DFT results

compound & space group & system & lab value & functional & remark & result \\
\hline
Br$_4$Cu$_5$F & I4/mmm & external pressure of 9 GPa & - & PBEsol & - & atomic volume 16.1 Å³/atom \\
HfZr4O10 & R-3m & - & - & MACE-MPA-0 (machine-learned potential) & - & bulk modulus 234 GPa \\
AuIn$_5$Se$_8$ & F-43m & - & - & HSE06 & - & calculated energy gap 0.00 eV \\
Co$_4$O$_9$Ta$_2$ & P-3c1 & - & ordered moment 2.74 μB (single crystal, for Co, single-crystal neutron diffraction at 15 K) & r²SCAN & - & largest single-site spin moment (m$_{max}$) 2.690 Bohr magnetons \\
Cl$_6$CsKSn & F-43m & - & - & MS2 & - & atomic volume 30.3 Å³/atom \\
BiTl & R-3m & - & - & PBEsol & - & density ρ 11.52 g/cc; average nearest-neighbor distance 3.473 angstrom; length of lattice vector a 3.473 angstrom; unit-cell parameter c 17.11 angstrom; shortest interatomic distance involving Bi 3.473 angstrom \\
RhPt2 & Immm & - & - & LDA (VWN) & - & electronic density of states near the Fermi level (within about 0.2 eV) 1.979 states/eV per atom; average Fermi velocity 3.463 10⁵ m/s \\
CoCu & P6$_3$/mmc & - & - & PET-OMat-S (machine-learned potential) & without LO-TO splitting & highest-frequency Γ mode without LO–TO splitting 267 1/cm \\
Ru4Ge3Si & R3 & - & - & LAK & - & calculated energy gap 0.26 eV \\
ordered W$_{0.25}$Mo$_{0.75}$S$_2$ & P-6m2 & - & - & PET-OMat-S+D3(BJ) (machine-learned potential) & - & Hill-averaged shear modulus G$_H$ 37.17 GPa; isotropic Young's modulus in the Voigt–Reuss–Hill (VRH) scheme 92.32 GPa; elastic stiffness c11 219.7 GPa; elastic stiffness c12 54.80 GPa; elastic stiffness c13 11.04 GPa; elastic stiffness c33 60.44 GPa \\
Nb$_4$S$_3$Se$_4$Te & P3m1 & - & - & r2SCAN+D3(BJ) & - & atomic volume 21.7 Å³/atom \\
ordered Ge$_{0.25}$Si$_{0.75}$ & Pmn2$_1$ & - & - & GW (G0W0 from PBE) & - & calculated E$_g$^dir 1.092 eV \\